DFT results

* hexagonal WNi3 in P63/mmc, no. 194: WC D(E) averaged from about 0.2 eV below to about 0.2 eV above E_F 0.957 states/eV per atom
* orthorhombic NbMoB in Cmcm, no. 63: LAK D(E) averaged from about 0.2 eV below to about 0.2 eV above E_F 0.356 states/eV per atom
* monoclinic Co2Ag3Al2 in C2/m, no. 12, -2.4% biaxial strain in the (001) plane, other dimensions held: r²SCAN D(E) averaged from about 0.2 eV below to about 0.2 eV above E_F 0.514 states/eV per atom, E_strain 17.42 meV per atom, average of the two in-plane principal stresses (tension taken as positive) -8.612 GPa
* rhombohedral ScCo2Ga4 in R-3m, no. 166, on the lattice of ScIr2Ga4: optB88-vdW D(E) averaged from about 0.2 eV below to about 0.2 eV above E_F 0.719 states/eV per atom
* Co5Al4 in I4/mmm, -4.5% biaxial strain in the (001) plane: LDA D(E) averaged from about 0.2 eV below to about 0.2 eV above E_F 1.175 states/eV per atom, DOS spin polarization near E_F -38.72 %, maximum spin magnetic moment on a single atom 0.609 μB
* trigonal Fe3Pt2 in P-3m1, no. 164: r²SCAN D(E) averaged from about 0.2 eV below to about 0.2 eV above E_F 0.644 states/eV per atom, DOS spin polarization near E_F -58.71 %, maximum spin magnetic moment on a single atom 3.278 μB
* hexagonal YAgSi in P63/mmc, no. 194: r²SCAN D(E) averaged from about 0.2 eV below to about 0.2 eV above E_F 0.319 states/eV per atom, Voigt–Reuss–Hill shear modulus 52.27 GPa, Young's modulus (Voigt–Reuss–Hill average) 131.9 GPa, second-order elastic constant C11 192.1 GPa, second-order elastic constant C12 72.91 GPa, second-order elastic constant C13 56.00 GPa
* hexagonal ZrO, at 10 GPa: HSE12s D(E) averaged from about 0.2 eV below to about 0.2 eV above E_F 0.018 states/eV per atom
* cubic Sc3InO in Pm-3m, no. 221: r²SCAN D(E) averaged from about 0.2 eV below to about 0.2 eV above E_F 0.661 states/eV per atom
* rhombohedral BiFeO3 in R3m, no. 160: PBEsol D(E) averaged from about 0.2 eV below to about 0.2 eV above E_F 0.558 states/eV per atom, DOS spin polarization near E_F -59.48 %, maximum spin magnetic moment on a single atom 2.843 μB [lab value: BiFeO3 (rhombohedrally distorted perovskite, R3c): ordered moment 4.11 μB (single crystal, for Fe)]
* Mg6MnAs2 in P-62m: r²SCAN D(E) averaged from about 0.2 eV below to about 0.2 eV above E_F 0.380 states/eV per atom, DOS spin polarization near E_F -78.81 %, maximum spin magnetic moment on a single atom 4.032 μB
* monoclinic ordered Zn4Al0.5Ga0.5 in C2/m, no. 12, -1.5% biaxial strain in the (001) plane, other dimensions held: r²SCAN D(E) averaged from about 0.2 eV below to about 0.2 eV above E_F 0.272 states/eV per atom, average of the two in-plane principal stresses (tension taken as positive) -3.158 GPa
* tetragonal Mg2Sc2Cu in I4/mmm, no. 139: sX-LDA D(E) averaged from about 0.2 eV below to about 0.2 eV above E_F 0.527 states/eV per atom
* monoclinic IrPt5 in C2/m, no. 12, at 16 GPa: r²SCAN D(E) averaged from about 0.2 eV below to about 0.2 eV above E_F 1.389 states/eV per atom, Voigt–Reuss–Hill shear modulus 105.8 GPa, Young's modulus (Voigt–Reuss–Hill average) 289.8 GPa, Poisson's ratio from the Hill-averaged bulk and shear moduli 0.370, longitudinal sound velocity v_l (polycrystalline) 4.774 km/s, v_t (polycrystal) 2.170 km/s
* tetragonal Ti3Mo4 in I4/mmm, no. 139, at 10 GPa: r²SCAN D(E) averaged from about 0.2 eV below to about 0.2 eV above E_F 0.972 states/eV per atom
* Nb2Mn in P-3m1: HSE06 D(E) averaged from about 0.2 eV below to about 0.2 eV above E_F 0.500 states/eV per atom
* hexagonal Hf4AlC2Te in P-6m2, no. 187: PBEsol+SOC D(E) averaged from about 0.2 eV below to about 0.2 eV above E_F 0.213 states/eV per atom
* YScSe in P4/nmm, +0.8% biaxial strain in the (001) plane: LAK D(E) averaged from about 0.2 eV below to about 0.2 eV above E_F 0.735 states/eV per atom
* cubic Pb2CrReO6 in Fm-3m, no. 225: PBEsol (remark: doubtful) D(E) averaged from about 0.2 eV below to about 0.2 eV above E_F 0.234 states/eV per atom, DOS spin polarization near E_F -98.37 %, maximum spin magnetic moment on a single atom 2.219 μB
* hexagonal MgZn5 in P-62m, no. 189: MS1 D(E) averaged from about 0.2 eV below to about 0.2 eV above E_F 0.289 states/eV per atom
* orthorhombic NbWRuNi5 in Pmm2, no. 25: PBEsol D(E) averaged from about 0.2 eV below to about 0.2 eV above E_F 1.239 states/eV per atom
* tetragonal AgInGa5 in P4/mmm, no. 123, +2.4% biaxial strain in the (110) plane, other dimensions held: r2SCAN+SOC D(E) averaged from about 0.2 eV below to about 0.2 eV above E_F 0.372 states/eV per atom, average of the two in-plane principal stresses (tension taken as positive) 1.929 GPa
* cubic YS in F-43m, no. 216: vdW-DF-cx D(E) averaged from about 0.2 eV below to about 0.2 eV above E_F 0.543 states/eV per atom, Fermi velocity averaged over the Fermi surface 5.403 10⁵ m/s
* tetragonal UBiTe in P4/nmm, no. 129, +3% biaxial strain in the (001) plane, other dimensions held: r²SCAN D(E) averaged from about 0.2 eV below to about 0.2 eV above E_F 0.872 states/eV per atom, DOS spin polarization near E_F 79.28 %, maximum spin magnetic moment on a single atom 2.746 μB, E_strain 25.62 meV per atom, average of the two in-plane principal stresses (tension taken as positive) 4.044 GPa
* rutile TaO2 in P42/mnm, no. 136: WC D(E) averaged from about 0.2 eV below to about 0.2 eV above E_F 0.403 states/eV per atom
* cubic LaGa in Pm-3m, no. 221: AM05 D(E) averaged from about 0.2 eV below to about 0.2 eV above E_F 0.655 states/eV per atom, Fermi velocity averaged over the Fermi surface 3.484 10⁵ m/s
* hexagonal Co4NiCu in P-6, no. 174: HSE06 D(E) averaged from about 0.2 eV below to about 0.2 eV above E_F 0.356 states/eV per atom, DOS spin polarization near E_F -36.67 %, maximum spin magnetic moment on a single atom 2.145 μB
* tetragonal Ti3Ni2Al in P4/mmm, no. 123: r²SCAN D(E) averaged from about 0.2 eV below to about 0.2 eV above E_F 1.026 states/eV per atom, Voigt–Reuss–Hill shear modulus 47.96 GPa, Young's modulus (Voigt–Reuss–Hill average) 129.5 GPa, second-order elastic constant C11 185.6 GPa, second-order elastic constant C12 122.6 GPa, second-order elastic constant C13 118.3 GPa
* cubic Ba2IrN6 in Fm-3m, no. 225, on the lattice of Ba2IrO6: HSE06 D(E) averaged from about 0.2 eV below to about 0.2 eV above E_F 1.066 states/eV per atom
* tetragonal Ni4CuSn2Sb in I4/mmm, no. 139: SOGGA11 D(E) averaged from about 0.2 eV below to about 0.2 eV above E_F 0.737 states/eV per atom
* orthorhombic LiAgInTaTe4 in P222, no. 16: PBEsol D(E) averaged from about 0.2 eV below to about 0.2 eV above E_F 0.556 states/eV per atom
* tetragonal CaLaIr4As4 in P4/mmm, no. 123, +1.5% biaxial strain in the (001) plane: PBEsol D(E) averaged from about 0.2 eV below to about 0.2 eV above E_F 0.544 states/eV per atom, E_strain 5.370 meV per atom, average of the two in-plane principal stresses (tension taken as positive) 3.066 GPa